Computed values

r2SCAN gives PbZrO3 (space group Amm2) ((001)-plane biaxial strain: +1.6%) a volume of 14.9 Å³ per atom. When unstrained PbZrO3 (Amm2) is measured, the volume is 14.36 Å³/atom (diffraction).
PBEsol predicts that LiMg14Ga (space group Amm2) has a volume of 21.6 Å³ per atom.
PBE+D3(BJ) gives zinc blende BP (space group F-43m) (under uniaxial strain of +3% in the [111] direction) a volume of 11.8 Å³ per atom. Measurements on unstrained BP (F-43m) find a volume of 11.77 Å³/atom (diffraction).
GFN1-xTB (tight binding) gives B5P3As2 (space group R3m) a volume of 12.4 Å³ per atom.